{"formula": "zinc-blende beryllium sulphide", "sg": "F-43m, #216", "case": "(110) in-plane biaxial strain of -1%", "xc": "DFT (r2SCAN)", "remark": "without LO-TO splitting", "highest zone-center phonon frequency [cm⁻¹]": 574}
{"formula": "Rh3Nb2Ta", "sg": "P4/mmm, #123", "xc": "MACE-MPA-0 (machine-learned potential)", "remark": "without LO-TO splitting", "highest zone-center phonon frequency [cm⁻¹]": 193}
{"formula": "Zn2Cu2LaMg", "sg": "P-3m1, #164", "xc": "DFT (PBEsol)", "remark": "without LO-TO splitting", "highest zone-center phonon frequency [cm⁻¹]": 248}
{"formula": "magnesium metasilicate", "sg": "R3c, #161", "xc": "N12", "remark": "without LO-TO splitting", "highest zone-center phonon frequency [cm⁻¹]": 849, "experiment": "MgSiO3 (R-3): highest zone-centre phonon = 802 cm⁻¹ (powder, 293 K, Raman spectroscopy)"}